Task: estimate the PET-OMAD-S (machine-learned potential) result for orthorhombic Ca₃SiO (Imma) (+1% (001) biaxial strain).
Answer: atomic volume 20.5 A^3/atom
In the lab, unstrained Ca3SiO (Pnma) shows a volume of 20.98 Å³/atom (diffraction).

Task: estimate the MACE-MPA-0+D3(BJ) (machine-learned potential) result for cubic Hf₃SnO₈ (hafnium tin oxide) (P-43m).
Answer: shear modulus (VRH average) 46.06 GPa, modulus of elasticity (Hill average) 129.5 GPa, elastic constant C11 389.7 GPa, elastic constant C12 149.4 GPa, elastic constant C44 21.05 GPa and ν_VRH 0.406

Q: What does DFT (PBEsol) give for trigonal InGaAlP₃ (indium gallium aluminum phosphide) (P3m1)?
A: The cell parameter a is 3.954 Å, the lattice parameter c is 19.41 Å, the crystallographic density Dx is 3.847 g/cm³, the average nearest-neighbor distance ⟨dNN⟩ is 2.384 Å, the min. In–1NN distance is 2.481 Å and the longest In bond length in the first coordination shell is 2.543 Å.

Q: What does DFT (PBEsol) give for cubic Na₃SbS₄ (I-43m) ([111] axis strained by +2%, remaining dimensions unchanged)?
A: The total (electronic + ionic) dielectric constant is 14.6.

Task: estimate the GFN1-xTB (tight binding) result for 39R-SiC (R3m) (+4.5% biaxial strain in the (0001) plane).
Answer: hole eff. mass (directional harmonic avg.) 0.774 m0
When unstrained SiC (6H, P63mc) is measured, the hole mass is 1 m_e.

Q: What does rev-vdW-DF2 give for NaPO3 (R3m) (remark: doubtful: the cell is unstable against strain in DFT)?
A: The elastic constant C11 is 41.03 GPa, the elastic constant C12 is 20.33 GPa, the elastic constant C13 is 0.79 GPa, the elastic constant C33 is 33.27 GPa and the elastic constant C44 is -7.94 GPa.

Task: estimate the SCAN result for monoclinic ScIn₃B₂N₆ (Cm).
Answer: hole eff. mass (directional harmonic avg.) 0.360 m0

Task: estimate the DFT (PBEsol) result for MgCu2SiTe4 (I-4).
Answer: heat of formation -0.22 eV per atom

Task: estimate the PET-OMAD-S (machine-learned potential) result for monoclinic Sc₂Ga₃Al₃N₈ (scandium gallium aluminum nitride) (Pm).
Answer: atomic volume 11.7 A^3/atom

Task: estimate the PET-MAD-S 1.6 (machine-learned potential) result for monoclinic ordered Ta₀.₅Nb₀.₅Mo (P2/m) (uniaxially strained by +3.6% along [100]).
Answer: E_strain 8.150 meV per atom and tension-positive uniaxial stress 4.152 GPa

Q: What does DFT-LDA give for trigonal W₃VS₇Se (P3m1)?
A: The density of states within about 0.4 eV of the Fermi energy is 0.208 states/eV per atom, the spin polarization P close to the Fermi level is -8.83 % and the max. atomic spin moment ms is 0.360 Bohr magnetons.

Task: estimate the r2SCAN meta-GGA result for trigonal AgAlO₂ (silver aluminum oxide) (P3m1).
Answer: heat of formation -1.78 eV per atom

Task: estimate the rev-vdW-DF2 result for PbCl2-type SnCl₂.
Answer: atomic volume 25.9 A^3/atom
Measurements on SnCl2 (Pnma) find a volume of 26.49 Å³/atom (diffraction).

Q: What does PET-OMat-S (machine-learned potential) give for tetragonal PtCuAl₂ intermetallic (P4mm)?
A: The atomic volume is 14.6 A^3/atom.

Task: estimate the r2SCAN+D3(BJ) result for Ca2LuTaO6 (P4/mmm) (remark: without LO-TO splitting).
Answer: maximum zone-center phonon frequency (no LO-TO splitting) 868 cm^-1

Task: estimate the DFT-LDA result for monoclinic Y₂ScInN₄ (yttrium scandium indium nitride) (Cm).
Answer: atomic volume 12.8 A^3/atom